{"compound": "orthorhombic ordered Sn0.5Si0.5", "space_group": "Pmma", "system": "-3% biaxial strain in the (010) plane", "method": "PBEsol", "a [Å]": 4.121, "b lattice parameter [Å]": 4.305, "c-axis lattice parameter [Å]": 11.69, "crystallographic density Dx [g/cm³]": 4.703, "mean nearest-neighbour distance [Å]": 2.529, "smallest first-neighbour distance of silicon [Å]": 2.395}
{"compound": "Nb3AsP2", "space_group": "Cm", "system": "+4.5% biaxial strain in the (001) plane", "method": "PBEsol", "a [Å]": 12.40, "b lattice parameter [Å]": 3.507, "c-axis lattice parameter [Å]": 9.773, "crystallographic density Dx [g/cm³]": 6.792, "mean nearest-neighbour distance [Å]": 2.559, "smallest first-neighbour distance of arsenic [Å]": 2.613}
{"compound": "δ-AuSn", "space_group": "P63/mmc", "method": "r2SCAN", "a [Å]": 4.358, "c-axis lattice parameter [Å]": 5.599, "crystallographic density Dx [g/cm³]": 11.39, "mean nearest-neighbour distance [Å]": 2.839, "expt.": "a = 4.322, c = 5.523 Å (NiAs-type hexagonal, literature experimental structure), density = 11.6 g/cm³ (NiAs type)"}
{"compound": "monoclinic Zr2TiSSe5", "space_group": "Cm", "system": "at 4 GPa", "method": "r2SCAN+D3(BJ)", "a [Å]": 13.15, "b lattice parameter [Å]": 3.624, "c-axis lattice parameter [Å]": 8.497, "crystallographic density Dx [g/cm³]": 5.554, "mean nearest-neighbour distance [Å]": 2.552, "smallest first-neighbour distance of selenium [Å]": 2.550}
{"compound": "Zr2NiP", "space_group": "P21/m", "method": "PBE", "a [Å]": 5.263, "b lattice parameter [Å]": 3.647, "c-axis lattice parameter [Å]": 7.477, "crystallographic density Dx [g/cm³]": 6.718, "mean nearest-neighbour distance [Å]": 2.504, "interaxial angle β in the conventional cell [deg]": 110.4, "expt.": "a = 5.264, b = 3.676, c = 7.293 Å (experimental cell quoted from ICSD 84826, on the paper's own axes)"}
{"compound": "tetragonal Pd4Se", "space_group": "P-421c", "method": "r2SCAN", "a [Å]": 5.278, "c-axis lattice parameter [Å]": 5.696, "crystallographic density Dx [g/cm³]": 10.56, "mean nearest-neighbour distance [Å]": 2.472, "smallest first-neighbour distance of palladium [Å]": 2.472, "longest Pd–X distance (X = first-shell neighbor) [Å]": 3.141, "expt.": "a = 5.232, c = 5.647 Å (tetragonal), density = 10.74 g/cm³ (pycnometry)"}
{"compound": "scrutinyite-type SnO2", "method": "PBEsol", "a [Å]": 4.748, "b lattice parameter [Å]": 5.757, "c-axis lattice parameter [Å]": 5.254, "crystallographic density Dx [g/cm³]": 6.971, "mean nearest-neighbour distance [Å]": 2.043, "smallest first-neighbour distance of oxygen [Å]": 2.043, "expt.": "a = 4.714, b = 5.727, c = 5.214 Å (powder, X-ray diffraction, on the paper's own axes); SnO2 (tetragonal, P42/mnm): density = 6.85 g/cm³ (298 K)"}
{"compound": "Co4NiSi10", "space_group": "R-3m", "method": "LDA", "a [Å]": 3.733, "c-axis lattice parameter [Å]": 45.78, "crystallographic density Dx [g/cm³]": 5.186, "mean nearest-neighbour distance [Å]": 2.269, "smallest first-neighbour distance of silicon [Å]": 2.246, "longest Si–X distance (X = first-shell neighbor) [Å]": 2.650}
{"compound": "GdPdSi3", "space_group": "P2/m", "method": "PBE+U", "a [Å]": 4.133, "b lattice parameter [Å]": 4.056, "c-axis lattice parameter [Å]": 11.09, "interaxial angle β in the conventional cell [deg]": 100.7}
{"compound": "PbTiTa2Se8", "space_group": "Cm", "method": "PBEsol", "a [Å]": 18.62, "b lattice parameter [Å]": 4.992, "c-axis lattice parameter [Å]": 6.897, "crystallographic density Dx [g/cm³]": 6.515, "mean nearest-neighbour distance [Å]": 2.460, "interaxial angle β in the conventional cell [deg]": 96.91}
{"compound": "monoclinic Sr3FeGe5O14", "space_group": "C2", "method": "PBE+U", "a [Å]": 14.44, "b lattice parameter [Å]": 8.363, "c-axis lattice parameter [Å]": 5.285, "interaxial angle β in the conventional cell [deg]": 90.50}
{"compound": "orthorhombic TiPtSi", "space_group": "Pnma", "method": "r2SCAN", "a [Å]": 6.354, "b lattice parameter [Å]": 3.796, "c-axis lattice parameter [Å]": 7.351, "crystallographic density Dx [g/cm³]": 10.15, "mean nearest-neighbour distance [Å]": 2.470, "smallest first-neighbour distance of titanium [Å]": 2.635, "expt.": "a = 6.335, b = 3.801, c = 7.336 Å (powder XRD, on the paper's own axes)"}
{"compound": "trigonal ZrTa3Nb4N8", "space_group": "P3m1", "system": "+1.5% biaxial strain in the (0001) plane", "method": "PBE", "a [Å]": 3.043, "c-axis lattice parameter [Å]": 22.19, "crystallographic density Dx [g/cm³]": 10.43, "mean nearest-neighbour distance [Å]": 2.225, "smallest first-neighbour distance of niobium [Å]": 2.197, "longest Nb–X distance (X = first-shell neighbor) [Å]": 2.253}
{"compound": "tetragonal HfNb2WN2", "space_group": "P4mm", "method": "PBEsol", "a [Å]": 3.119, "c-axis lattice parameter [Å]": 8.025, "crystallographic density Dx [g/cm³]": 12.25, "mean nearest-neighbour distance [Å]": 2.183}
{"compound": "orthorhombic GaAl2AsSb2", "space_group": "Imm2", "method": "r2SCAN", "a [Å]": 4.255, "b lattice parameter [Å]": 12.74, "c-axis lattice parameter [Å]": 5.997, "crystallographic density Dx [g/cm³]": 4.516, "mean nearest-neighbour distance [Å]": 2.536}
{"compound": "monoclinic K2Cr8O17", "space_group": "C2/m", "method": "PBE+U", "a [Å]": 15.56, "b lattice parameter [Å]": 3.859, "c-axis lattice parameter [Å]": 11.81, "interaxial angle β in the conventional cell [deg]": 97.00}
{"compound": "monoclinic MnSe2O6", "space_group": "P21/c", "system": "-1.5% uniaxial strain along [001]", "method": "r2SCAN", "a [Å]": 5.060, "b lattice parameter [Å]": 6.870, "c-axis lattice parameter [Å]": 8.676, "crystallographic density Dx [g/cm³]": 4.112, "mean nearest-neighbour distance [Å]": 1.742, "smallest first-neighbour distance of selenium [Å]": 1.718, "expt.": "MnSe2O6 (P21/c): a = 5.061, b = 6.66 Å (single crystal, single-crystal X-ray diffraction, on the paper's own axes)"}
{"compound": "TbFe4Sb8", "space_group": "I4/mmm", "method": "PBE", "a [Å]": 10.11, "c-axis lattice parameter [Å]": 5.641}
{"compound": "hexagonal La2SnN2S2", "space_group": "P-6m2", "system": "at 2 GPa", "method": "r2SCAN", "a [Å]": 3.679, "c-axis lattice parameter [Å]": 12.01, "crystallographic density Dx [g/cm³]": 5.767, "mean nearest-neighbour distance [Å]": 2.489, "smallest first-neighbour distance of tin [Å]": 2.124, "longest Sn–X distance (X = first-shell neighbor) [Å]": 2.124}
{"compound": "cubic double perovskite Ba2FeMoO6", "method": "PBE", "a [Å]": 8.131, "crystallographic density Dx [g/cm³]": 6.455, "mean nearest-neighbour distance [Å]": 2.158, "smallest first-neighbour distance of oxygen [Å]": 1.960, "longest O–X distance (X = first-shell neighbor) [Å]": 2.106, "expt.": "a = 8.06 Å (double perovskite)"}
{"compound": "hexagonal TaWO4", "space_group": "P-6m2", "system": "-1.5% biaxial strain in the (0001) plane", "method": "rVV10", "a [Å]": 2.885, "c-axis lattice parameter [Å]": 9.895, "crystallographic density Dx [g/cm³]": 9.983, "mean nearest-neighbour distance [Å]": 2.069, "smallest first-neighbour distance of tungsten [Å]": 2.071, "longest W–X distance (X = first-shell neighbor) [Å]": 2.071}
{"compound": "PrO2", "space_group": "Fm-3m", "method": "PBE", "a [Å]": 5.721, "crystallographic density Dx [g/cm³]": 6.135, "mean nearest-neighbour distance [Å]": 2.477, "expt.": "a = 5.392 Å (fluorite, 298 K)"}
{"compound": "paraelectric hexagonal YGaO3", "system": "at 3 GPa", "method": "PBEsol", "a [Å]": 3.492, "c-axis lattice parameter [Å]": 11.44, "crystallographic density Dx [g/cm³]": 5.679, "mean nearest-neighbour distance [Å]": 1.976, "mean Y-site bond distance (CN = 6) [Å]": 2.244}
{"compound": "Ge", "space_group": "Ia-3", "system": "-2% biaxial strain in the (111) plane", "method": "PBEsol", "a [Å]": 6.891, "crystallographic density Dx [g/cm³]": 5.902, "mean nearest-neighbour distance [Å]": 2.452, "smallest first-neighbour distance of germanium [Å]": 2.450, "longest Ge–X distance (X = first-shell neighbor) [Å]": 2.486, "lattice strain Δd/d0 of the (111) planes [%]": 1.416, "expt.": "Ge (δ, cubic, Ia-3): density = 5846 kg/m³ (metastable, decompressed from high pressure); unstrained Ge (Ia-3): a = 6.932 Å"}